potassium lanthanum titanium oxide (KLaTi2O6) [Amm2], biaxial ε_∥ = -0.5%, (001) plane by RPBE -> calculated E_g^dir 2.787 eV
Li-Mg-Al compound Li6Mg5Al [P3m1] by PET-MAD-S 1.6 (machine-learned potential) -> G_VRH 14.19 GPa, isotropic Young's modulus in the Voigt–Reuss–Hill (VRH) scheme 36.69 GPa, c11 59.33 GPa, c12 17.48 GPa, c13 11.47 GPa, c33 65.95 GPa
La2LuAl3O9 [Cmmm] by LAK -> average electron effective mass 0.53 m₀
KLiSO [P3m1] by PBE+D3 -> mean atomic volume 20.6 A^3/atom
titanium oxide (TiO2) [P3221] by PBE -> mean atomic volume 20.2 A^3/atom; vs measured: TiO2 (P42/mnm): volume 10.39 Å³/atom (diffraction)
stannite-type Cu2ZnSnS4, biaxial ε_∥ = +2.4%, (100) plane by RPBE -> strain energy 5.304 meV per atom, ⟨σ_∥⟩ (tension positive) 1.603 GPa
Cr2SbCl [R-3m] by PBEsol -> total magnetic moment per atom 1.99 μB per atom
ordered AlSe0.5S0.5 [R3m] by PET-MAD-S 1.6+D3(BJ) (machine-learned potential) -> G_VRH 23.40 GPa, isotropic Young's modulus in the Voigt–Reuss–Hill (VRH) scheme 58.88 GPa, c11 109.7 GPa, c12 30.19 GPa, c13 11.63 GPa, c33 60.36 GPa